crystal; symmetry; case; theory; remark; result; measured
iridium monosilicide; F4̄3m; at 12 GPa; PBE+SOC; -; mean atomic volume 17.8 Å³ per atom; IrSi (Pnma) at ambient pressure: volume 13.99 Å³/atom (diffraction)
barium iron tantalate; P4/mmm; -; PET-OMat-S (machine-learned potential); -; "G_VRH 91.73 GPa; VRH-averaged elastic modulus E 226.6 GPa; c11 291.1 GPa; c12 91.35 GPa; c13 86.67 GPa; c33 194.5 GPa"; -
Bi₂AsTe₃; P3̄m1; -; DFT (PBEsol); -; "volumetric mass density 8.086 g cm⁻³; average distance from each atom to its closest neighbor 3.073 Å; lattice parameter along the a axis 4.385 Å; unit-cell edge length c 10.80 Å; mean distance d_avg of the 6 nearest atoms from the As site 2.978 Å"; -
HfNbC₂; P4/mmm; -; PET-MAD-S 1.6 (machine-learned potential); without LO-TO splitting; highest-frequency Γ mode without LO–TO splitting 614 cm^-1; -